r²SCAN+U+rVV10 predicts that In4VCl6 (P4/mnc) has a Neel temperature of 1.7 K, a mean field temperature of 2.4 K, a Curie Weiss temperature of -4.7 K, a magnon bandwidth of 0.54 meV, a fastest magnon speed of 0.36 km/s and a slowest magnon speed of 0.27 km/s.

r²SCAN predicts that melilite-type Ba2CuGe2O7 has a Neel temperature of 6.3 K, a mean field temperature of 11 K, a Curie Weiss temperature of -11 K, a magnon bandwidth of 5.5 meV, a fastest magnon speed of 3.5 km/s and a slowest magnon speed of 0.88 km/s. As measured, it has a Néel temperature of 3.2 K.

r²SCAN+U predicts that MgFeP2O7 (P-1) has a Neel temperature of 2.5 K, a mean field temperature of 9.4 K and a Curie Weiss temperature of -12 K.

r²SCAN+U predicts that Ta2VO6 (P-31m) (remark: Some of its fitted couplings may be false, so none of these values can be relied on) has a Neel temperature of 9.9 K, a mean field temperature of 14 K, a Curie Weiss temperature of -6.5 K, a magnon bandwidth of 2.8 meV, a fastest magnon speed of 1.2 km/s and a slowest magnon speed of 0.79 km/s. In experiments on Ta2VO6 (P42/mnm), the Néel temperature is 21 K (give or take 1).